At the DFT-PBE level, lithium bismuthate (LiBiO3) (space group R-3) shows a calculated smallest direct gap of 1.299 eV. In the lab, LiBiO3 (Pccn) shows an optical gap of 1.8 eV (diffuse reflectance).
At the PET-OMAD-S (machine-learned potential) level, Ti3VSi2Ge2 (space group Pmmm) (at 4 gigapascals) shows a lowest optical phonon at the zone centre (negative if imaginary) of -47.21 cm⁻¹.
According to MACE-MPA-0 (machine-learned potential), ordered Si0.5Ge2.5Sb4 (space group Pm) has a bulk modulus of 20 GPa.
According to DFT-PBEsol, Cr2AlB2 MAB phase has a longest distance from Cr to its first shell of neighbours of 2.166 Å.
At the DFT (r2SCAN) level, GaAl2B3Sb6 (space group P3m1) (remark: doubtful: the result may have an error that comes from the set-up or the analysis) shows a mean distance from the Sb site to its first shell of neighbours of 2.460 Å.
According to DFT-PBE, HfZr2NbO8 (space group Pmm2) (-1.5% uniaxial strain along [100]) has a volume of 11.2 Å³ per atom.
At the DFT-PBE level, ordered Ba0.5Sr0.5TiO3 (space group R3m) (biaxially strained by -2% in the (0001) plane) shows a calculated smallest direct gap of 2.286 eV. Experimentally, Ba0.5Sr0.5TiO3 (alloy, Pm-3m) has a smallest direct gap of 3.96 eV (film, optical transmittance).
At the DFT (r2SCAN) level, LuInTa2O8 (space group P2) shows a lattice constant a of 4.930 Å, a lattice constant b of 5.765 Å, a lattice constant c of 5.186 Å, a density of 8.790 g/cm³, a mean distance to the nearest neighbour of 1.964 Å and a β of the conventional cell of 92.17 °.
At the GW (G₀W₀@PBEsol) level, rock-salt strontium sulphide (space group Fm-3m) ([001] axis strained uniaxially by +3%) shows a calculated smallest direct gap of 4.487 eV. In experiments on unstrained SrS (NaCl structure, Fm-3m), the smallest direct gap is 4.83 eV (2 K, at X).
At the r2SCAN+rVV10 level, VHfSSe3 (space group Pm) shows a net moment of 0.19 μB per atom.
At the optB88-vdW level, Nb6AlAs (space group Pm-3) (at the lattice parameters of Nb6AlSb) shows a density of states within about 0.2 eV of the Fermi level of 1.262 states/eV per atom.
According to PET-OMat-S+D3(BJ) (machine-learned potential), 4H-zinc(II) sulfide (P63mc starting geometry (form 2)) has an energy relative to the P63mc (form 1) structure of 0.38 meV/atom.
At the GW (G₀W₀@LDA) level, tetragonal hafnium dioxide ([100] axis strained by +3%, remaining dimensions unchanged) shows a calculated band gap of 6.25 eV. In the lab, unstrained HfO2 (phase not stated) shows a band gap of 5.8 eV (approximate).
At the SevenNet-0 (machine-learned potential) level, ordered Sn0.5Si0.5O2 (space group P6_3) shows an energy of formation of -2.08 eV per atom.
According to DFT-PBEsol, cubic indium(III) nitride (ε_biax = -2.4% in the (001) plane, all other strains zero) has an energy relative to the unstrained cell of 18.30 meV/atom and a mean in-plane stress, positive in tension of -7.848 GPa.
At the PBE+SOC level, Ir2Pd (space group I4/mmm) (biaxially strained by -1.6% in the (001) plane) shows a density of states within about 0.2 eV of the Fermi level of 1.208 states/eV per atom and a mean Fermi velocity of 3.799 10⁵ m/s.
At the DFT-PBEsol level, cobalt monoboride (CoB) (space group Pnma) shows a volume of 7.5 Å³ per atom. Measurements on CoB (Pnma) find a volume of 7.86 Å³/atom (diffraction).
At the DFT (r2SCAN) level, Sr2TiRuO6 (space group I4/m) shows a density of states within about 0.2 eV of the Fermi level of 0.585 states/eV per atom.
At the HSEsol level, ordered SnS1.25Se0.75 (space group Cm) (at 4 gigapascals) shows a calculated smallest direct gap of 1.132 eV. Experiment gives SnS1.25Se0.75 (alloy, P-3m1) at ambient pressure an optical gap of 1.71 eV (300 K, piezoreflectance).
According to WC, rhombohedral lanthanum orthoferrite (nonmagnetic calculation) has a density of states within about 0.2 eV of the Fermi level of 1.207 states/eV per atom.
According to hybrid DFT (HSE06), Pb2F2ClBr (space group P4mm) ([100] axis strained uniaxially by +3%) has a calculated band gap of 4.05 eV.
At the DFT-PBE level, BaAg2Se2 (space group I4/mmm) (biaxially strained by -2% in the (001) plane) shows a lowest optical phonon at the zone centre (negative if imaginary) of 43.66 cm⁻¹.
At the DFT-PBEsol level, chalcopyrite cadmium tin diphosphide (space group I-42d) shows an energy of formation of -0.09 eV per atom. In experiments on it, the formation enthalpy is -89.8 kJ/mol.
At the HSE06@PBE level, TaNbO5 (space group P2_1/m) (at 8 gigapascals) shows a calculated band gap of 4.03 eV.
At the DFT (r2SCAN) level, TaNb2P3 (space group Cm) shows an energy of formation of -1.07 eV per atom.
At the DFT-PBE level, ZrTi2MoN4 (space group R3m) (sheared by +3.38% between the [0001] and [1-100] axes) shows a density of states within about 0.2 eV of the Fermi level of 0.465 states/eV per atom, an energy relative to the unstrained cell of 6.984 meV/atom and a shear stress of 6.351 GPa.
According to EAM (force field), Ta7W (space group Im-3m) (+3% biaxial strain in the (001) plane) has an energy relative to the unstrained cell of 23.88 meV/atom and a mean in-plane stress, positive in tension of 7.193 GPa.
At the LAK level, a nanosheet of B2PN (-0.8% uniaxial strain along the shortest lattice vector) shows a hole mass (harmonic mean over directions) of 0.296 m_e.
According to DFT-PBE, ZrFe6Ge6 (space group P6/mmm) has an energy of formation of -0.27 eV per atom.
At the DFT-PBEsol level, ScTiBiAlO6 (space group R3) (biaxially strained by +0.8% in the (0001) plane) shows a lattice constant a of 5.435 Å, a lattice constant c of 13.41 Å, a density of 6.169 g/cm³, a mean distance to the nearest neighbour of 1.990 Å, a shortest distance from Bi to its first shell of neighbours of 2.283 Å and a longest distance from Bi to its first shell of neighbours of 2.283 Å.
According to DFT-PBE, wurtzite AlN (space group P63mc) has an energy of formation of -1.37 eV per atom. As measured, AlN (P63mc) has a formation enthalpy of -318 kJ/mol (298.15 K).
At the SevenNet-0 (machine-learned potential) level, ordered Ge0.75Si0.25 (space group P-4m2) shows a lowest optical phonon at the zone centre (negative if imaginary) of 55.64 cm⁻¹.